DFT results

| crystal | symmetry | system | theory | remark | workfunction [eV] | measured |
|---|---|---|---|---|---|---|
| rock-salt tantalum(IV) carbide (110) surface | - | slab thickness = 11.0 Å | r2SCAN | - | 4.03 | TaC (Fm-3m): work function 3.8 eV |
| BiPd$_{2}$SrP (110) surface | I4mm | slab thickness = 6.6 Å | PBEsol | - | 3.63 | - |
| Hf2CN | R-3m | (11-20) surface, 8.0 Å film | r2SCAN | - | 3.15 | - |
| AlInSe$_{2}$Te | Cm | 2D sheet, thickness of 2 layers | PBEsol+D3 | doubtful | 5.18 | - |
| NiSi$_{2}$ (nickel disilicide) | - | slab cut parallel to the (111) plane, ca. 9 Å thick, outermost silicon exchanged for molybdenum | PBEsol | - | 4.09 | - |
| W | Im-3m | (110) surface, 11.2 Å film | r2SCAN | - | 4.83 | work function 5.25 eV ((110) face, clean surface before Cs exposure) |
| FeMnKAs$_{2}$ (110) surface | Cmme | slab thickness = 7.3 Å | LDA | - | 3.75 | - |
| InLi$_{3}$ (110) surface | Fm$\bar{3}$m | slab thickness = 9.4 Å | PBE | - | 3.60 | - |
| CoNiGeSi | P21 | (100) surface, 13.7 Å film | r2SCAN+rVV10 | - | 4.74 | - |
| GaLi$_{2}$ (010) surface | Cmcm | slab thickness = 4.7 Å | PBEsol+D3(BJ) | - | 3.37 | - |
| fcc gold (110) surface | - | slab thickness = 11.4 Å | LDA | - | 5.37 | work function 5.28 eV (fcc, (110) 1x2 reconstructed, (110) face, UPS secondary electron cut-off) |
| antifluorite diiridium phosphide (111) surface | - | slab thickness = 16.1 Å | PBE | - | 4.99 | - |
| tetragonal lanthanum carbide (001) surface | - | slab thickness = 13.1 Å | r2SCAN | - | 3.88 | - |
| ZrTiSi4 | F222 | (110) surface, 8.5 Å film | r2SCAN | - | 3.98 | - |
| LaLuTe$_{6}$ | - | 2D sheet | PBE | doubtful | 4.95 | - |
| TaAs (tantalum monoarsenide) | - | slab cut parallel to the (100) plane, ca. 9 Å thick, outermost arsenic exchanged for germanium | PBEsol | - | 4.68 | - |